crystal	symmetry	case	method	remark	result	measured
tetragonal Ba4Zr2HfTiO12	I4mm, #107	N replacing O (NO) (site 5 of 5), 8.33% N	DFT-r2SCAN	-	net spin moment of the cell 0.999 μB	-
Ti2CuAl	Pmmm	(110) surface, 6.9 Å film	rev-vdW-DF2	-	density of states within about 0.2 eV of the Fermi level 1.139 states/eV per atom	-
rhombohedral InGaS2	R3m, #160	2D sheet, 1 layer	PBE+D3(BJ)	doubtful	ionization energy 6.3 eV	-
hexagonal WMo3Se8	P-6m2, #187	neutral Mo monovacancy (VMo) (site 1 of 2), 36-atom cell	DFT (LDA)	doubtful: the moment doesn't fit the electron count, so bands are partly filled on this k-mesh	net spin moment of the cell 0.698 μB; largest spin moment on one atom 0.141 μB	-
cubic CrCo2Al	Fm-3m, #225	(110) facet, 6.0 Å film	WC	doubtful	calculated band gap 0.0 eV	bulk CrCo2Al (L2_1, Fm-3m): band gap = 0 eV (metallic, no gap)
hexagonal GdCo3B2	P6/mmm, #191	-	PBE+U	-	density of states within about 0.4 eV of the Fermi level 0.607 states/eV per atom; spin polarisation near the Fermi level 6.64 %; largest spin moment on one atom 6.914 μB	-
hexagonal BaMg2	P63/mmc, #194	-	DFT-r2SCAN	-	lattice constant a 6.665 Å; lattice constant c 10.54 Å; density 3.045 g/cm³; mean distance to the nearest neighbour 3.399 Å; shortest distance between two atoms 3.197 Å	a = 6.67, c = 10.602 Å (293 K, diffraction)
cubic aluminum nitride (AlN)	Fm-3m, #225	In replacing Al (InAl), 1 in 27	DFT-PBEsol	doubtful	substitution energy 5.0 eV	-
YSc2N3	P2/m	-	DFT-HSE06	-	calculated widest gap near the Fermi level 0.949 eV; calculated gap between filled and empty levels 0.949 eV	-
W2Mo2SSe7	P3m1	Nb substituting for W (site 2 of 2), 1 in 6	HSEsol	doubtful	net spin moment of the cell 0.500 μB; largest spin moment on one atom 0.139 μB	-
WMoSe4	P-6m2	Ta substituting for Mo, 1 in 4	rev-vdW-DF2	-	lattice constant a 3.327 Å; lattice constant c 12.91 Å; mean distance from the doped site to its 6 nearest neighbours 2.569 Å; change in volume per atom 0.373 %	-
orthorhombic hafnium orthosilicate (HfSiO4)	Cmmm, #65	P replacing O (PO) (next to 1 Si), 25% P	DFT-PBEsol	-	lattice constant a 7.783 Å; lattice constant b 6.490 Å; lattice constant c 2.830 Å; mean distance from the doped site to its nearest neighbour 2.341 Å; change in volume per atom 17.38 %	-
tetragonal CdHgTe2	P-4m2, #115	-	DFT-PBE	-	lattice constant a 4.696 Å; lattice constant c 6.640 Å	-
rock-salt hafnium monocarbide	Fm-3m, #225	-	SevenNet-0 (machine-learned potential)	-	longitudinal speed of sound in a polycrystal 6.041 km/s; transverse speed of sound in a polycrystal 3.475 km/s; elastic Debye temperature 494.1 K	Debye temperature = 549 K (NaCl type, calorimetric)
hexagonal NaSnP	P63mc, #186	-	DFT-r2SCAN	-	volume 26 Å³/atom	-
monoclinic Sc5InN6	C2/m, #12	-	DFT-PBEsol	-	volume 11 Å³/atom	-
rhombohedral PbGeCSi	R3m, #160	(11-20) facet, 7.7 Å film	DFT-PBE	-	surface energy 0.8 J/m2	-
GaAl2Sb3	Imm2	(010) surface, 6.5 Å film	DFT-HSE06	-	ionization energy 5.1 eV	-
Ag2InGaTe4	I-4	Ge substituting for Ga, 1 in 4	DFT (LDA)	doubtful	substitution energy 1.1 eV	-
monoclinic BiSb3SeTe5	Cm, #8	P replacing Te (PTe) (site 2 of 5), 1 in 15	PBE+D3(BJ)	-	lattice constant a 7.311 Å; lattice constant b 4.215 Å; mean distance from the doped site to its 3 nearest neighbours 2.647 Å; change in volume per atom -2.395 %	-
trigonal AlGaN2	P3m1, #156	-	PBE0@PBE	-	calculated smallest direct gap 4.772 eV	-
monoclinic PtPdSi	C2/m, #12	(100) facet, 13.1 Å film	DFT-PBEsol	-	surface energy 1.3 J/m2	-
L12 Fe3Pd	-	(111) facet, 4.3 Å film	DFT-PBE	doubtful	density of states within about 0.2 eV of the Fermi level 1.340 states/eV per atom	-
Mg3Hg2S2Te3	Cm	-	SevenNet-0 (machine-learned potential)	-	bulk modulus 38 GPa	-
cubic Ba2TiSnO6	Fm-3m, #225	neutral O monovacancy (VO), 30-atom cell, from the pure elements	DFT-PBE	doubtful: it includes the strain energy of another functional's geometry	defect formation energy 3.5 eV	-
Suzuki phase Na6MnCl8	-	neutral Cl monovacancy (VCl) (5-fold site), 30-atom cell	DFT-r2SCAN	-	calculated widest gap near the Fermi level 1.921 eV; calculated gap between filled and empty levels 0.706 eV	-
tetragonal RuNiAl2	P4/mmm, #123	(110) facet, 12.6 Å film	DFT-PBEsol	-	surface energy 2.2 J/m2	-
trigonal Na2PtC2	P-3m1, #164	neutral C monovacancy (VC), 30-atom cell	r2SCAN+rVV10	-	net spin moment of the cell 2 μB; largest spin moment on one atom 0.680 μB	-
CoNiCu	Imm2	(010) surface, 8.8 Å film	revPBE	-	work function 4.7 eV	-
ZrSnS2Te2	-	2D sheet	DFT-PBE	doubtful	work function 5.4 eV	-
Ni3Sn4	C2/m	(001) surface, 5.0 Å film	PET-OMat-S (machine-learned potential)	-	surface energy 0.8 J/m2	-
trigonal Sc2InAl3N6	P31m, #157	(10-10) facet, 14.8 Å film	DFT (LDA)	-	electron affinity 2.4 eV	-